Task: estimate the r2SCAN meta-GGA result for MgNiC2O6 [R-3, No. 148].
Answer: mass per unit volume 3.715 g/cc, average nearest-neighbor distance ⟨dNN⟩ 1.447 Å, a 4.617 Å, c-axis lattice parameter 14.74 Å and average nearest-neighbor distance at the 6-coordinate Ni site 2.074 Å

Q: What does mBEEF give for LaCu6As2 [P4/mmm] (remark: doubtful: it includes the strain energy of another functional's geometry)?
A: The heat of formation is -0.39 eV per atom.

Q: What does MACE-MPA-0 (machine-learned potential) give for K5AuAs2 [R-3m, No. 166]?
A: The average volume per atom is 32.2 Å³/atom.
Experiment gives K5AuAs2 (P63/mmc) a volume of 34.15 Å³/atom (diffraction).

Task: estimate the OFR2 result for Hg3ZnS2Te2 [P3m1, No. 156] (+1.2% isotropic strain within the (0001) plane).
Answer: average volume per atom 28.8 Å³/atom

Q: What does r²SCAN+D3(BJ) give for CS2 [P42/mnm] (at 0.5 GPa) (remark: doubtful)?
A: The hole conductivity effective mass (directional harmonic mean) is 1.016 m_e.

Task: estimate the HSE06 hybrid DFT result for CaPb2Se3 [I4/mmm, No. 139] (lattice fixed to that of CaPb2S3).
Answer: calculated smallest valence-to-conduction band gap at the same k-point 1.158 eV

Q: What does GW (G0W0@r²SCAN) give for Sc2S2Se [R3m, No. 160]?
A: The calculated smallest valence-to-conduction band gap at the same k-point is 3.212 eV.

Task: estimate the vdW-DF3-opt2 result for ZrSb2O6F2 [P-3m1, No. 164].
Answer: average volume per atom 14.9 Å³/atom